Calculated properties

crystal & space group & system & experimental value & theory & remark & volume [A^3/atom] \\
\hline
TiVGe$_2$Si$_2$ & F222 & - & - & PET-OMAD-S (machine-learned potential) & - & 14.0 \\
C14 Be$_2$Cr & - & biaxial ε$_∥$ = -2.4%, (10$\bar{1}$0) plane & - & DFT (PBE) & doubtful & 8.5 \\
PbTeO$_3$ & P2$_1$/m & - & PbTeO3 (C2/c): volume 17.46 Å³/atom (295 K, diffraction) & DFT (PBEsol) & - & 17.0 \\
In$_2$Ga$_5$AlN$_8$ & Cm & biaxial ε$_∥$ = +4.5%, (100) plane & - & DFT (PBE) & - & 13.6 \\